Computed values

Q: What does optB88-vdW give for tetragonal SiS2 in I-42d?
A: The calculated smallest valence-to-conduction band gap at the same k-point is 3.183 eV.

Experimentally, IrLu (Pm-3m) has a volume of 18.46 Å³/atom (diffraction).
Q: What does rVV10 give for B2 IrLu in Pm-3m?
A: The atomic volume is 19 Å³ per atom.

Q: What does DFT-PBEsol give for Ta2YLuO8 in C2 (remark: doubtful)?
A: The direction-averaged hole mass mh (harmonic mean) is 1.840 m_e.

In the lab, Ni3Pt (Pm-3m) shows a saturation moment per atom of 0.415 μB (Cu3Au type, 0 K, ordered state).
Q: What does DFT (LDA) give for L12 Ni3Pt in Pm-3m?
A: The magnetic moment per atom is 0.6 μB/atom.